Q: What does r2SCAN+rVV10 give for monoclinic ReMoTiSe₆ (space group Cm)?
A: The volume is 20.8 Å^3/atom.

Task: estimate the DFT (PBEsol) result for In2SbAs (space group P-6m2).
Answer: volume 25.3 Å^3/atom

Measurements on Fe3Ge (P63/mmc) find a volume of 12.21 Å³/atom (diffraction).
Q: What does MS2 give for D019 Fe3Ge (space group P63/mmc)?
A: The volume is 11.7 Å^3/atom.

Task: estimate the DFT (r2SCAN) result for tetragonal InU (space group P4/mmm).
Answer: volume 22.6 Å^3/atom

Q: What does PET-MAD-S 1.6 (machine-learned potential) give for rhombohedral MoTi₃C₃N (space group R3m)?
A: The volume is 10.0 Å^3/atom.

Q: What does hybrid DFT (HSE06) give for orthorhombic VTaGe (space group Imma) (-2.4% strain applied along the [100] axis)?
A: The volume is 14.7 Å^3/atom.

Q: What does DFT (PBEsol) give for tetragonal Sn₅Co₄Fe (space group P4/mmm)?
A: The volume is 15.0 Å^3/atom.

When C4H8N10O8 (P-1) is measured, the volume is 9.79 Å³/atom (296 K, diffraction).
Q: What does r2SCAN+D4 give for triclinic C₄H₈N₁₀O₈ (space group P1̄)?
A: The volume is 9.5 Å^3/atom.

Task: estimate the DFT (PBEsol) result for orthorhombic NiZr₃Ge₂Si₂ (space group Pmm2).
Answer: volume 16.8 Å^3/atom

Task: estimate the DFT (r2SCAN) result for tetragonal NbHf₄N₄ (space group I4/m) (at 10 GPa).
Answer: volume 12.0 Å^3/atom

As measured, unstrained Sb2AsS2 (C2/m) has a volume of 24.04 Å³/atom (diffraction).
Task: estimate the HSE06+D3 result for monoclinic Sb₂AsS₂ (space group C2/m) (+3% (100) biaxial strain).
Answer: volume 25.1 Å^3/atom

Q: What does SevenNet-l3i5 (machine-learned potential) give for Ba2AlO4 (space group I4/mmm)?
A: The volume is 15.3 Å^3/atom.

Q: What does DFT (PBEsol) give for tetragonal Bi₄La₂O₈BrCl (space group I4/mmm)?
A: The volume is 17.7 Å^3/atom.

In experiments on HgO (Pnma), the volume is 16.07 Å³/atom (diffraction).
Task: estimate the PET-OMAD-S+D3(BJ) (machine-learned potential) result for montroydite (HgO) (space group Pnma).
Answer: volume 15.4 Å^3/atom

Task: estimate the PET-OMat-S (machine-learned potential) result for SrPtAl2 (space group P21/m).
Answer: volume 22.3 Å^3/atom

Q: What does rev-vdW-DF2 give for monoclinic TaCuF₆ (space group C2/m)?
A: The volume is 14.8 Å^3/atom.

Q: What does PET-OMat-S (machine-learned potential) give for monoclinic Lu₃S₄ (space group C2/m)?
A: The volume is 22.6 Å^3/atom.

Task: estimate the hybrid DFT (HSE06) result for tetragonal AlInIr₂Ti₂Mg₂ (space group P4̄m2) (-0.5% (001) biaxial strain).
Answer: volume 15.6 Å^3/atom

Task: estimate the hybrid DFT (HSE06) result for Rb2CaMgSb2 (space group P-4m2) (+1% uniaxial strain along [001]).
Answer: volume 37.7 Å^3/atom

Measurements on unstrained Co2B (I4/mcm) find a volume of 8.85 Å³/atom (diffraction).
Q: What does PET-OMat-S (machine-learned potential) give for Co2B (space group I4/mcm) (-1.2% biaxial strain in the (001) plane)?
A: The volume is 8.5 Å^3/atom.

Task: estimate the DFT (r2SCAN) result for monoclinic Sn₃PbAg₂Ca₂ (space group Cm) (at 0.5 GPa).
Answer: volume 25.4 Å^3/atom

Task: estimate the hybrid DFT (HSE06) result for cubic CdCoRhTi (space group F4̄3m).
Answer: volume 14.3 Å^3/atom

Task: estimate the PET-MAD-S 1.6 (machine-learned potential) result for La2Ir3GaSi4 (space group P-4m2) (at 3 GPa).
Answer: volume 17.5 Å^3/atom

Measurements on unstrained NbCuO3 (C2/m) find a volume of 13.54 Å³/atom (diffraction).
Task: estimate the SevenNet-0 (machine-learned potential) result for monoclinic NbCuO₃ (space group C2/m) (+4.5% strain applied along the [100] axis).
Answer: volume 14.9 Å^3/atom

Task: estimate the SevenNet-0 (machine-learned potential) result for tetragonal CdMgSe₂ (space group P4/mmm).
Answer: volume 22.6 Å^3/atom

Q: What does PET-MAD-S 1.6 (machine-learned potential) give for hexagonal ZnYIn (space group P6̄2m)?
A: The volume is 22.2 Å^3/atom.

Task: estimate the MACE-MPA-0 (machine-learned potential) result for tetragonal ZnCd₄O₅ (space group I4).
Answer: volume 12.9 Å^3/atom

In experiments on AmP (Fm-3m), the volume is 23.29 Å³/atom (diffraction).
Task: estimate the DFT (PBEsol) result for B1 AmP.
Answer: volume 22.3 Å^3/atom

Task: estimate the PET-OMAD-S (machine-learned potential) result for monoclinic Ag₃Cd (space group C2/m).
Answer: volume 17.3 Å^3/atom

In the lab, unstrained Ga3Hf2 (Fdd2) shows a volume of 17.53 Å³/atom (diffraction).
Task: estimate the PET-OMat-S (machine-learned potential) result for orthorhombic Ga₃Hf₂ (space group Cmcm) (-0.75% strain applied along the [010] axis).
Answer: volume 17.9 Å^3/atom

Q: What does DFT-LDA give for L12 PtNi₃ (space group Pm3̄m)?
A: The volume is 11.3 Å^3/atom.

Task: estimate the DFT (PBEsol) result for tetragonal Y₄Eu₄Ba (space group I4/mmm).
Answer: volume 34.7 Å^3/atom